Calculated properties

formula, symmetry, case, experiment, functional, remark, result
Ti4CoPt, P4/mmm, -, -, r2SCAN meta-GGA, -, B_0 155 GPa
TiSnPtSe6, P3m1, "+2% uniaxial strain along [1-100], other dimensions held", -, r²SCAN+D3(BJ), -, reflectance at 589 nm 44.19 %; 589 nm refractive index 3.770; imaginary part of the refractive index at 589 nm 2.066; 193 nm refractive index 2.260; imaginary part of the refractive index at 193 nm 2.014
Pb4CdS4Te, "I4/m, No. 87", "uniaxial ε_[100] = +1%, ε_⊥ = 0", -, HSE06 hybrid DFT, -, calculated energy gap 1.27 eV
B4P3As, "Amm2, No. 38", -, -, SevenNet-l3i5 (machine-learned potential), without LO-TO splitting, highest-frequency Γ mode without LO–TO splitting 681 cm⁻¹
rocksalt mercury selenide, -, initial structure: I4/mmm, -, optB88-vdW, -, "near-Fermi-level density of states (DOS, window half-width ≈ 0.2 eV) 0.581 states/eV per atom; ⟨v_F⟩ 5.777 10⁵ m/s; ΔE relative to the B1 phase 0.00 meV atom⁻¹"
CH4, I-43m, at 1.5 GPa, -, PET-MAD-S 1.6+D3(BJ) (machine-learned potential), -, frequency of the lowest Γ-point optical mode (negative values denote imaginary frequencies) 219.0 cm⁻¹
BaSn2, P6/mmm, -, -, rVV10+SOC, -, calculated energy gap 0.00 eV
Ti6RuTeSe, "P-6, No. 174", -, -, HSE06 hybrid DFT, -, mean atomic volume 16.6 Å³ per atom
Ag2Al2S3Te, C2, +1.6% uniaxial strain along [001], -, HSE06 hybrid DFT, -, longest Al bond length in the first coordination shell 2.270 Å; mean transverse normal strain -0.634 %
Cs2CoF5, P4/mmm, -, -, PET-OMat-S (machine-learned potential), -, B_0 22 GPa
MnReB8, "P2/m, No. 10", cell parameters taken from MnFeB8, -, r2SCAN meta-GGA, -, total magnetic moment per atom 0.06 μB per atom
Cd4BeS5, "I-4m2, No. 119", -, -, r2SCAN meta-GGA, -, elastic modulus C13 59.08 GPa; elastic modulus C33 94.37 GPa; elastic modulus C44 27.31 GPa; ν_H 0.356; longitudinal wave speed c_L in a polycrystal 4.593 km s⁻¹; transverse elastic wave velocity in the polycrystal 2.172 km s⁻¹
SnPd4In, "Cmmm, No. 65", -, -, r²SCAN+rVV10, -, mean atomic volume 16.4 Å³ per atom
SrIrRhO6, "P-31c, No. 163", -, -, HSE06 hybrid DFT, doubtful, total magnetic moment per atom 0.22 μB per atom
Ta2Nb3Ti2, R-3m, -, -, r2SCAN meta-GGA, -, heat of formation 0.06 eV per atom
Ba2Li2STeF2, "P4mm, No. 99", -, -, DFT (PBEsol), -, calculated lowest direct band-gap energy E_dir 2.587 eV
FePt2Zn, "Pmmm, No. 47", ↑↑ spin arrangement, -, DFT-LDA, -, total magnetic moment per atom 0.88 μB per atom
Pt3Ni4Cu, "I4/mmm, No. 139", at p = 5 GPa, -, r2SCAN meta-GGA, doubtful, M_orb for the most magnetic atomic species 0.042 μB
Ti4CoSe8, "C2/m, No. 12", -, -, PET-OMat-S (machine-learned potential), without LO-TO splitting, highest-frequency Γ mode without LO–TO splitting 311 cm⁻¹
K2PdCd2Cl8, C2/m, -, -, r2SCAN meta-GGA, -, mean atomic volume 25.7 Å³ per atom
FeGe2, I4/mcm, +0.75% uniaxial strain along [001], -, DFT (PBEsol), -, reflectance at 589 nm 49.39 %; 589 nm refractive index 3.905; imaginary part of the refractive index at 589 nm 2.608; 193 nm refractive index 1.198; imaginary part of the refractive index at 193 nm 3.083
CaAu4In2, I4/mmm, "-3% biaxial strain in the (100) plane, other dimensions held", -, M06-SX, -, "near-Fermi-level density of states (DOS, window half-width ≈ 0.2 eV) 0.239 states/eV per atom"
SnTeS4, P1, -, -, PET-OMat-S+D3(BJ) (machine-learned potential), -, mean atomic volume 23.4 Å³ per atom
beta-mercury sulfide, -, -3.6% axial strain in the [111] direction, unstrained HgS (F-43m): volume = 25.05 Å³/atom (diffraction), rSCAN, -, mean atomic volume 25.9 Å³ per atom